As measured, YS (Fm-3m) has a bulk modulus of 93 GPa. Within SevenNet-0 (machine-learned potential), rock-salt YS in Fm-3m is found to have a bulk modulus K of 93 GPa.
When CdI2 (P63mc) is measured, the smallest direct gap is 3.8 eV (at an unstated temperature, by optical reflectivity, on a single crystal). Within MS2, a sheet of 2H-CdI2 in P-3m1, trigonal (1-layer slab) is found to have a calculated minimum vertical band gap of 3.005 eV.
W2Co2BP (010) in Pmn21, orthorhombic (d_slab = 17.5 Å) was studied in DFT-PBE (remark: doubtful: it includes the strain energy of another functional's geometry), where its γ_surf equals 2.67 J m⁻².
Within DFT-r2SCAN, Mg2Hg2S3Se (11-20) in R3m, rhombohedral (d_slab = 10.5 Å) is found to have an average distance from each atom to its closest neighbor of 2.455 Å, a slab thickness between the outermost nuclei of 8.801 Å and a shortest interatomic distance of 2.381 Å.
Within HSE06@PBE, ZrPtGe in F-43m is found to have a calculated minimum vertical band gap of 2.454 eV.
L21 LuAu2In (110) (d_slab = 7.4 Å) was studied in DFT-PBE, where its DOS within ~0.2 eV of EF equals 0.536 states/eV per atom.
Within RPBE, the V_{In}× defect in InAl3O6 in R3, rhombohedral (relative to the pure elements, supercell of 40 atoms) (remark: doubtful: it includes the strain energy of another functional's geometry) is found to have an E_form of 6.57 eV.
A (110) film of SrCaPBr (film thickness ~9 Å, plane indexed on the ordered lattice, Cd replacing the outermost Ca atoms) was studied in DFT-PBEsol, where its average distance from each atom to its closest neighbor equals 2.928 Å, its thickness between the outermost atoms equals 6.703 Å and its distance from a substituent to the closest unsubstituted atom of the slab equals 2.938 Å.